Al2Cu, film with its surfaces parallel to the (101) planes, thickness ≈ 8 Å by PBE (remark: doubtful) -> electronic density of states near the Fermi level (within about 0.2 eV) 0.363 states/eV per atom
Ti5MoN6 (C2/m), (100) surface, 13.4 Å film by BLYP (remark: doubtful: it includes the strain energy of another functional's geometry) -> surface formation energy 2.19 J/m²
Pb3C2Ge (No. 20) by PBE -> V/N 23.1 A^3/atom
tungsten disulfide (WS2) (No. 194), 2D slab, 2 monolayers by PBE -> computed band-gap energy 1.36 eV [experiment: WS2 (monolayer, P63/mmc): band gap = 2.41 eV (monolayer, 20 K, reflectance contrast spectroscopy)]
LaCrGe3 (P63/mmc), Sr substituting for La, 16.7% Sr by PBEsol -> lattice constant a 6.129 angstrom, c 5.668 angstrom, ⟨d⟩ from the doped site to its 12 NNs 3.142 angstrom, volume change per atom 0.387 %
FeB-type zirconium monosilicide by LDA -> electronic density of states near the Fermi level (within about 0.2 eV) 0.279 states/eV per atom
H4NF-I, neutral vacancy on the F sublattice (VF), 36 atoms/cell by r2SCAN -> total spin magnetic moment of the cell 1 Bohr magnetons, highest spin magnetic moment among all atomic sites 0.043 Bohr magnetons
monoclinic sodium hydroxide (No. 11) by PBE+D3(BJ) (remark: doubtful: it includes the strain energy of another functional's geometry) -> heat of formation -1.40 eV atom⁻¹ [experiment: NaOH (α, Cmcm): formation enthalpy = -426.6 kJ/mol (298 K)]
CdMnZnTe3 (No. 44) by PBEsol -> net magnetic moment μ 0.83 Bohr magnetons per atom
Ag5CuSn2 (Pm), Pb substituting for Sn (site 1 of 2), 12.5% Pb by LDA -> electronic density of states near the Fermi level (within about 0.4 eV) 0.264 states/eV per atom
wurtzite CuI (P63mc), (10-10) surface, 14.9 Å film by HSE06 -> E_vac − E_CBM 2.88 eV [experiment: CuI (F-43m): electron affinity = 3 eV]
Mn2AsPS6, 2D slab by PBEsol (remark: doubtful: the cell and its end members may not have kept one structure) -> mixing enthalpy ΔH_mix with respect to MnPS3 and MnAsS3 in the same 2D structure -37.48 meV atom⁻¹
iron (Fe) (No. 225), (111) surface plane, 5.9 Å thick film by PET-MAD-S 1.6 (machine-learned potential) -> surface formation energy 3.04 J/m² [experiment: Fe (phase not stated): mean surface energy = 1.95 J/m² (crystal-vapor)]
MgCdZn2O4 (No. 38), (010) surface plane, 8.0 Å thick film by PBE+D3(BJ) (remark: doubtful: it includes the strain energy of another functional's geometry) -> surface formation energy 2.49 J/m²
MgZnO2 (R-3m), neutral O vacancy, 52-atom cell, from the pure elements by LDA (remark: doubtful: it includes the strain energy of another functional's geometry) -> defect formation energy 5.59 eV
MgZn2O3 (No. 8), neutral vacancy on the Zn sublattice (VZn) (site 2 of 4), 24 atoms/cell by LDA -> mean radial displacement of the defect's first coordination shell (positive outward) 0.143 angstrom, greatest distance moved by any host atom 0.172 angstrom
B1 zinc oxide, (110) surface plane, 6.0 Å thick film by PBEsol -> surface formation energy 1.57 J/m²
Li3Ga2 (No. 166) by PBE -> electronic density of states near the Fermi level (within about 0.2 eV) 0.194 states/eV per atom
K2BiSbTe4 (No. 12), (010) surface plane, 11.2 Å thick film by PBE (remark: doubtful: it includes the strain energy of another functional's geometry) -> surface formation energy 0.37 J/m²
Sn2SiGeO8 (No. 47) by MACE-MPA-0 (machine-learned potential) -> elastic-constant Debye temperature TD 629.2 K
Ta2W2CN3 (No. 35), neutral W-on-Ta antisite (WTa), 32-atom cell, chemical potentials of the pure elements by WC (remark: doubtful: it includes the strain energy of another functional's geometry) -> defect formation energy 1.74 eV
CaPbTe2, film with its surfaces parallel to the (11-20) planes, thickness ≈ 9 Å, indexed as {110} in the underlying cubic cell by PBEsol -> lattice constant a 7.806 angstrom, length of lattice vector b 7.864 angstrom, average nearest-neighbor distance 3.048 angstrom, separation of the outermost nuclei along the surface normal 7.015 angstrom
Sc2Pb, (10-10) film, about 9 Å thick by PBE -> electronic density of states near the Fermi level (within about 0.2 eV) 1.639 states/eV per atom
W2MoS5Se, 2D slab by r2SCAN (remark: doubtful) -> valence band maximum below the vacuum level 6.01 eV